{"formula": "In", "sg": "Im3̄m", "xc": "r2SCAN+D3(BJ)", "volume [Å^3/atom]": 26, "measured": "In (I4/mmm): volume = 25.49 Å³/atom (diffraction)"}
{"formula": "PtHfS₂Se₂", "sg": "P3m1", "xc": "HSE06@PBE", "calculated band-gap energy [eV]": 1.0}